γ-titanium monoaluminide, biaxial ε_∥ = +2.4%, (100) plane / r2SCAN / lowest q = 0 optical phonon frequency ν_opt (minus sign if imaginary) 259.9 cm-1
LiScCoH5 (P4/nmm) / HSE06 (remark: doubtful: the step to a band edge, which was taken from another method's bands, may not hold here) / calculated E_gap 1.30 eV
Al2SrGe2 (P-3m1) / PET-MAD-S 1.6 (machine-learned potential) / cell volume per atom 23.2 A^3/atom
B4N3P (P-6m2) / GFN1-xTB (tight binding) (remark: doubtful: it relaxed to a cell whose proportions differ from the given one's by over 8%) / c44 2.76 GPa / Poisson's ratio (Hill) 0.347
cadmium(II) chloride, free-standing 2D crystal / PBEsol (remark: doubtful) / reciprocal of the direction-averaged inverse hole effective mass 1.207 m₀
NaCl-type neodymium monotelluride / AM05+SOC / magnetic moment 1.87 μ_B/atom
Nb3Ta4C7 (R3m), biaxial ε_∥ = -1%, (0001) plane / PBEsol / cell volume per atom 10.8 A^3/atom
gold / LDA / cell volume per atom 16.9 A^3/atom; vs expt.: volume 16.88 Å³/atom (293 K, diffraction)
SnSi4C5 (R3m), (10-10) in-plane biaxial strain of +2.4%, no out-of-plane cell relaxation / GFN1-xTB (tight binding) / strain energy per atom 19.41 meV/atom / average in-plane normal stress (+ tensile, − compressive) 10.54 GPa
TiSiC2 (P6_3mc) / SevenNet-l3i5+D3(BJ) (machine-learned potential) / B_0 166 GPa
γ-tin(IV) nitride, P = 12 GPa / r2SCAN (remark: doubtful) / reciprocal of the direction-averaged inverse hole effective mass 0.811 m₀
Al3PSb2 (P3m1), at the lattice parameters of Ga3PSb2 / HSE06 / calculated E_g^dir 1.027 eV